DFT results

## Ge₁₁Pb₅ [P3m1], keeping the Sn₅Ge₁₁ lattice
WC results
density of states within about 0.4 eV of the Fermi level: 0.213 states/eV per atom

## HfO₄V [Pc], biaxially strained by +2% in the (001) plane, cell otherwise fixed
PET-OMat-S (machine-learned potential) results
energy relative to the unstrained cell: 12.49 meV/atom
mean in-plane stress, positive in tension: 8.778 GPa

## orthorhombic CuSe, -0.8% biaxial strain parallel to (001)
DFT (PBEsol) results
remark: doubtful
strain normal to the (001) plane: 0.386 %

## HgO₃Pb [R32], -2% biaxial strain parallel to (0001)
DFT (PBEsol) results
volume: 14.6 Å³/atom

## O₆Si₂Zr [C2], uniaxial [100] strain of +2%, laterally clamped
RPBE results
remark: doubtful
mean electron effective mass: 1.28 m_e

## Sb₂Te₃, two-dimensional (2D) nanosheet
DFT (PBE) results
electron affinity: 4.18 eV

## Ba₂HfO₆Zr [Fm3̄m]
DFT (PBEsol) results
volume: 14.5 Å³/atom

## Ca2AlAsO6 [Fm-3m], at 6 GPa
PBE0@PBE results
computed band gap: 5.11 eV

## Cu2GaN2I [I-4m2]
BLYP results
computed band gap: 0.00 eV

## Pd4SiGe3 [R3]
DFT (PBE) results
density: 8.827 g/cm³
mean distance to the nearest neighbour: 2.592 Å
lattice constant a: 7.219 Å
lattice constant c: 8.399 Å
mean distance from the Pd site to its 13 nearest neighbours: 2.880 Å

## 39R-CSi, -3% biaxial strain parallel to (112̄0)
EDIP (force field) results
volume: 9.9 Å³/atom
experimental value: unstrained CSi (P3m1): volume = 10.33 Å³/atom (diffraction)

## Ge2InSbTe5 [R3m]
rev-vdW-DF2 results
density of states within about 0.2 eV of the Fermi level: 0.269 states/eV per atom

## LaLuO₃ [P3m1], +1.6% biaxial strain parallel to (0001)
DFT (PBEsol) results
computed smallest direct gap: 4.387 eV
experimental value: unstrained LaLuO3 (perovskite, Pnma): optical gap = 5.6 eV

## Cs₆S₆SnZn [Cm], +1.2% biaxial strain parallel to (100)
DFT (PBEsol) results
remark: doubtful
hole mass (harmonic mean over directions): 6.668 m_e

## ZrSiO4 [P2]
DFT (PBEsol) results
elastic Debye temperature: 257.1 K
experimental value: ZrSiO4 (zircon, metamict): Debye temperature = 607.5 K (single crystal, 298 K, from elastic constants, metamict (radiation-damaged), another sample, Hill average, ultrasonic pulse)

## Al₉Co₂Eu [P6/mmm], +3% strain applied along the [11̄00] axis
DFT (PBE) results
density of states within about 0.4 eV of the Fermi level: 0.521 states/eV per atom
spin polarisation near the Fermi level: 54.73 %
largest spin moment on one atom: 6.599 μB
energy relative to the unstrained cell: 5.818 meV/atom
uniaxial stress, positive in tension: 3.697 GPa

## BiRuO3 [R3c], -2.4% biaxial strain in the (0001) plane
PET-OMAD-S (machine-learned potential) results
volume: 11.6 Å³/atom

## TiW [R-3m]
rSCAN results
density of states within about 0.2 eV of the Fermi level: 1.396 states/eV per atom
mean Fermi velocity: 3.941 10⁵ m/s

## Mo₂S₃Se [P6̄m2]
PBE+D3(BJ) results
volume: 17.8 Å³/atom

## CrNbSe4, sheet
optB86b-vdW results
density of states within about 0.2 eV of the Fermi level: 0.429 states/eV per atom
spin polarisation near the Fermi level: 10.68 %
largest spin moment on one atom: 2.578 μB

## CaCdMo₂O₈ [I4̄]
DFT (PBE) results
remark: doubtful
hole mass (harmonic mean over directions): 2.226 m_e

## AlPt [R3̄m]
TPSS results
formation energy: -0.78 eV/atom
experimental value: AlPt (P213): formation enthalpy = -47.95 kcal/mol (298 K)

## Mg3ZnS4 [C2/m], -1.2% biaxial strain in the (010) plane
HSE06@PBE results
computed band gap: 2.74 eV

## SnTe₄Zr [P3m1]
DFT (LDA) results
density of states within about 0.2 eV of the Fermi level: 0.441 states/eV per atom